With r²SCAN, we obtain for SrYAgSe3 [No. 63] a volume per atom of 25.8 A^3/atom.
With MACE-MPA-0 (machine-learned potential), we obtain for In3AsSb2 [No. 164] (ordering with P3m1 symmetry, 33% of pairs unlike) (remark: doubtful: a label or description may not fit the structure that was computed) an E − E(P-3m1 order, 33% unlike pairs) of 0.241 meV per atom.
In the lab, unstrained BeO (P63mc) shows a volume of 6.90 Å³/atom (diffraction). With HSE, we obtain for wurtzite BeO [No. 186] (-2.4% uniaxial strain parallel to [1-100]) a volume per atom of 6.7 A^3/atom.
With MS0, we obtain for TlFeF6 [No. 148] a formation energy of -2.01 eV/atom.
Calculations on YWN3 [No. 161] with vdW-DF3-opt1 yield a formation energy of -1.26 eV/atom.
Calculations on TiSi [No. 221] with rMS-RPBEl yield a volume per atom of 15.1 A^3/atom.
Calculations on WMoO6 [No. 160] ((0001) biaxial strain, ε = -0.5%) with HSE yield a calculated E_gap of 3.33 eV.
Experiment gives unstrained TeO2 (α, P41212) an optical gap of 3.75 eV. Calculations on paratellurite (TeO2) (-2% uniaxial strain parallel to [001]) with r²SCAN yield a calculated E_gap of 3.39 eV.